Simulation summary

W3NbS4Te4 (space group Pm), +1.2% biaxial strain in the (010) plane | rev-vdW-DF2 | calculated band gap E_g 0.00 eV
F5 Li2 O1 Sb1 (space group P3₁) | HSE06@PBE | calculated band gap E_g 4.43 eV
Ge2 S1 Se3 Sn2, nanosheet | HSEsol | calculated band gap E_g 1.32 eV
O1 Zn1, under +5.4% shear between [11̄00] and [0001] | PBE+D4 | calculated band gap E_g 0.66 eV; vs experiment: unstrained O1 Zn1 (hexagonal, P63mc): band gap = 3.35 eV
O2 Zr1 (space group I4₁/amd), lattice parameters set to TiO₂ values | r2SCAN | calculated band gap E_g 4.60 eV; vs experiment: unstrained O2 Zr1 (phase not stated): band gap = 5.8 eV (indirect)
Ge3Si3N8 (space group Pm), +0.75% biaxial strain in the (001) plane | PBEsol | calculated band gap E_g 3.15 eV
Hf1 O6 Sr2 Zr1 (space group P4/mmm) | HSE06 | calculated band gap E_g 5.01 eV
Al1 La1 O3 (space group P3m1) | GW (G₀W₀@PBE) | calculated band gap E_g 3.15 eV; vs experiment: Al1 La1 O3 (R-3c): band gap = 5.6 eV (single crystal, optical measurement)
Ba1 Mn2 O5 Sr1 (space group Pmc2₁), ISPIN = 1 | revPBE | calculated band gap E_g 0.00 eV
ordered Sn₀.₁Si₀.₄Ge₀.₅ (space group R3m) | GFN1-xTB (tight binding) | calculated band gap E_g 0.00 eV
WCoSi (space group Pnma) | PBE | calculated band gap E_g 0.00 eV
Al1 Ga1 In1 Sb3 (space group Imm2) | PBEsol+D3(BJ) | calculated band gap E_g 0.21 eV
YPtBi (space group F-43m) | BLYP | calculated band gap E_g 0.00 eV
ordered AlAs₀.₅Sb₀.₅ (space group R3m) | RPBE | calculated band gap E_g 0.38 eV
C1 Ge5 Si5 Sn1 (space group Cm) | LDA (remark: doubtful: the gap is so narrow that the bands may be crossed or inverted) | calculated band gap E_g 0.10 eV
Hf1 Ni2 Sn2 Zr1 (space group R3m), +2% uniaxial strain parallel to [0001] | SCAN | calculated band gap E_g 0.44 eV